trigonal V₂TiSiC₄ (P3m1, no. 156), ε_[0001] = +1.5%, uniaxial | WC | volume 11 Å³ per atom
monoclinic GeTaSi₂C₃Sn (Cm, no. 8) | r2SCAN+SOC | volume 15 Å³ per atom
LiInTe2 (P-3m1) | PET-OMat-S (machine-learned potential) | lowest optical phonon at the zone centre (negative if imaginary) 74.27 cm⁻¹
trigonal barium metaphosphate (P3̄1m, no. 162) | DSH | computed smallest direct gap 8.988 eV
orthorhombic NiIr₃Co₄ (C222, no. 21) | r2SCAN meta-GGA | density of states within about 0.4 eV of the Fermi level 0.975 states/eV per atom | spin polarisation near the Fermi level -29.25 % | highest zone-centre vibration of the computed cell 242.5 cm⁻¹ | largest spin moment on one atom 2.069 μB | energy of mixing from IrCo and NiCo in the I41/amd structure -6.583 meV/atom
monoclinic hafnium trisulphide (P2₁/m, no. 11), ε_[010] = +3%, uniaxial | HSE06+D3 (remark: without LO-TO splitting) | highest zone-center phonon frequency 555 cm⁻¹ [measured: unstrained HfS3 (P21/m): highest zone-centre phonon = 527 cm⁻¹ (298 K, Ag mode, Raman)]
Ag2Tl2S3Se (C2) | AK13 (remark: doubtful: the gap is so narrow that the bands may be inverted) | hole mass (harmonic mean over directions) 0.184 m_e
orthorhombic HfTiC (Fmmm, no. 69) | DFT (PBEsol) | bulk modulus 190 GPa
cubic MgTiIrZn (F4̄3m, no. 216) | optPBE-vdW | volume 16 Å³ per atom
laitakarite (Bi₄Se₃) | HSE06+D3(BJ) | volume 29 Å³ per atom [measured: volume = 30.08 Å³/atom (diffraction)]
tetragonal Mg₄Cu₃In (P4/mmm, no. 123) | SCAN+rVV10 | density of states within about 0.2 eV of the Fermi level 0.257 states/eV per atom
hexagonal HfPd₂Al (P6₃/mmc, no. 194) | DFT-LDA | density of states within about 0.2 eV of the Fermi level 0.561 states/eV per atom